Computed values

| Formula | Space group | System | Functional | Mean atomic volume [Å³/atom] | measured |
|---|---|---|---|---|---|
| COScY | #186 | - | r²SCAN | 15.4 | - |
| C2H6Br2SSe | #14 | at 1.5 gigapascals | r²SCAN+D3(BJ) | 13.6 | C2H6Br2SSe (P21/c) at ambient pressure: volume = 14.88 Å³/atom (100 K, diffraction) |
| AlGa2N2P | #156 | at 15 gigapascals | GGA-PBEsol | 12.5 | - |
| MgNi5Sn | #123 | - | r²SCAN | 13.3 | - |
| β-GeTe | - | at 4 gigapascals | GGA-PBEsol | 24.1 | GeTe (Fm-3m) at ambient pressure: volume = 27.27 Å³/atom (diffraction) |
| CaN6 | #70 | under biaxial strain of -3.6% in the (100) plane | r²SCAN | 12.6 | - |
| S2W | #187 | - | CHGNet 0.3.0+D3(BJ) (machine-learned potential) | 18.0 | S2W (R3m): volume = 17.74 Å³/atom (diffraction) |
| Al2Ga5P4Sb3 | #160 | under biaxial strain of +1.2% in the (10-10) plane | GGA-PBEsol | 24.1 | - |